formula; symmetry; system; functional; result; expt.
2H-MoTe2; P63/mmc; +2% biaxial strain in the (0001) plane; rev-vdW-DF2; lowest Γ-point phonon frequency excluding acoustic modes (imaginary reported as negative) 25.53 cm⁻¹; -
YLiSi; P-62m; on the lattice of YAgSi; GGA-PBEsol; "mean nearest-neighbour (NN) spacing 2.753 Å; average Li-site bond length (12 nearest neighbors) 2.986 Å"; -
In2GaAlSb4; Pm, no. 6; -; GGA-PBEsol; "ρ 5.359 g cm⁻³; mean nearest-neighbour (NN) spacing 2.693 Å; cell length a 7.335 Å; length of lattice vector b 4.452 Å; cell parameter along the c axis 7.719 Å; lattice angle β of the conventional cell 90.02 °"; -
GaB4N5; R3m, no. 160; -; PET-MAD-S 1.6 (machine-learned potential); average volume per atom 6.9 Å³/atom; -
Rb2Ni3S4; Fmmm, no. 69; -0.75% uniaxial deformation along [010]; HSE; computed band gap 2.27 eV; -
CrN; I4/mmm; +2% uniaxial strain along [001]; LDA; largest local spin magnetic moment μ_spin 1.742 μ_B; unstrained CrN (phase not stated): ordered moment = 2.36 μB (for Cr, 4.2 K, low-temperature distorted phase, neutron diffraction)
HfNbN2; Pmmn, no. 59; -; GGA-PBEsol; average volume per atom 10.9 Å³/atom; -
2H-CuGaO2; P63/mmc, no. 194; -; GGA-PBE; static k value 10.8; -
Ge2COS; Cc, no. 9; -; GGA-PBE; bulk modulus 46 GPa; -
TiNbO4; P21, no. 4; same cell size and shape as YNbO4; GGA-PBEsol; D(E) averaged from about 0.4 eV below to about 0.4 eV above EF 0.506 states/eV per atom; -
AlSe; -; two-dimensional structure, uniaxial Δa/a0 = +0.75%, with a the shortest lattice vector; HSE06@PBE; computed band gap 2.28 eV; -
half-Heusler TiCoSb; -; 4 GPa; r²SCAN; directionally averaged hole effective mass (harmonic mean) 0.708 m0; TiCoSb (half-Heusler C1b, F-43m) at ambient pressure: hole mass = 1.9 m_e (single crystal, heavy holes, ARPES)